{"formula": "WPd3Cu2", "sg": "P4/mmm", "case": "+1% biaxial strain in the (001) plane", "xc": "EAM (force field)", "volume [Å³ per atom]": 14.7}
{"formula": "SbInF6", "sg": "R-3", "case": "-2.25% biaxial strain in the (0001) plane", "xc": "HSE06", "remark": "doubtful: it relaxed to a cell whose proportions differ from the given one's by over 8%", "volume [Å³ per atom]": 18.1}
{"formula": "NbPd", "sg": "P4/mmm", "xc": "AM05", "volume [Å³ per atom]": 15.6}
{"formula": "Fe2Co3Ga", "sg": "P-3m1", "xc": "MACE-MPA-0 (machine-learned potential)", "volume [Å³ per atom]": 11.8}
{"formula": "Ba3CaRu2Se9", "sg": "P-3m1", "xc": "MACE-MPA-0 (machine-learned potential)", "volume [Å³ per atom]": 27.6}
{"formula": "PbZrSe3", "sg": "Pm-3m", "xc": "r2SCAN", "volume [Å³ per atom]": 28.4}
{"formula": "TiBrI2", "sg": "Ama2", "case": "+3% uniaxial strain along [010]", "xc": "rVV10", "remark": "doubtful", "volume [Å³ per atom]": 33.7}
{"formula": "Fe2GaSi", "sg": "P4/mmm", "xc": "MACE-MPA-0 (machine-learned potential)", "volume [Å³ per atom]": 11.2}
{"formula": "oxide argyrodite Li6PO5Br", "case": "+1% biaxial strain in the (001) plane", "xc": "SevenNet-0 (machine-learned potential)", "volume [Å³ per atom]": 11.5}
{"formula": "CoS", "sg": "P42/mmc", "xc": "PBEsol", "volume [Å³ per atom]": 13.9, "experiment": "CoS (P63/mmc): volume 12.66 Å³/atom (diffraction)"}
{"formula": "Tl2AgRhCl6", "sg": "Fm-3m", "xc": "PET-OMAD-S (machine-learned potential)", "volume [Å³ per atom]": 23.9}
{"formula": "VPd", "sg": "P4/mmm", "xc": "PBEsol", "volume [Å³ per atom]": 13.6}
{"formula": "LuNiGa5", "sg": "P4/mmm", "case": "+4.5% biaxial strain in the (001) plane", "xc": "HSE12s", "volume [Å³ per atom]": 18.1}
{"formula": "S", "sg": "P21/c", "case": "-1% biaxial strain in the (010) plane", "xc": "PET-OMAD-S+D3(BJ) (machine-learned potential)", "remark": "doubtful: it relaxed to a cell whose proportions differ from the given one's by over 8%", "volume [Å³ per atom]": 20.6, "experiment": "unstrained S (P21/c): volume 24.41 Å³/atom (diffraction)"}
{"formula": "Nb7Mo", "sg": "P4/mmm", "xc": "PBEsol", "volume [Å³ per atom]": 17.2}
{"formula": "Cd3S2Te", "sg": "P63mc", "xc": "Stillinger-Weber (force field)", "volume [Å³ per atom]": 27.6}